First-principles data

cotunnite (lead chloride) [Pnma], at 4 GPa by PET-OMAD-S (machine-learned potential) -> volume 23 Å³ per atom [measured: PbCl2 (Pnma) at ambient pressure: volume 25.91 Å³/atom (diffraction)]
SnInTi [Cmcm] by r2SCAN+SOC -> volume 21 Å³ per atom
MgHgZn2Se4 [P-4m2], -1.5% biaxial strain in the (001) plane by r2SCAN+SOC -> volume 25 Å³ per atom
Ag2MgGeTe4 [I-42m] by HSE -> volume 32 Å³ per atom
Sc4BiSb3Se4 [I4mm] by OFR2 -> volume 24 Å³ per atom
Zn5Hg3S5Se3 [P3m1], +2.4% biaxial strain in the (0001) plane by GGA-PBEsol -> volume 23 Å³ per atom
Al4PAsSb2 [P3m1] by GGA-PBEsol -> volume 25 Å³ per atom
Sc2CuO [R3m] by GGA-PBEsol -> volume 14 Å³ per atom
Al4GaN2P3 [I-4m2] by HSE -> volume 16 Å³ per atom
In2ZnCu2Se5 [Cm] by GGA-PBEsol -> volume 24 Å³ per atom
CuRu3Ti4 [Pmmm] by PET-OMat-S (machine-learned potential) -> volume 15 Å³ per atom
InBrCl2 [P1] by HSE06+D3 -> volume 29 Å³ per atom
ZrFeNiSi2 [I-4m2] by GGA-PBEsol -> volume 13 Å³ per atom
Ba2Nb2O7 [C2/m], at 4 GPa by BEEF-vdW (remark: doubtful: it relaxed to a cell whose proportions differ from the given one's by over 8%) -> volume 19 Å³ per atom
CsIF2 [P6_3/mmc] by PET-MAD-S 1.6 (machine-learned potential) -> volume 33 Å³ per atom
ScInCu2O4 [C2/m] by PET-OMAD-S (machine-learned potential) -> volume 13 Å³ per atom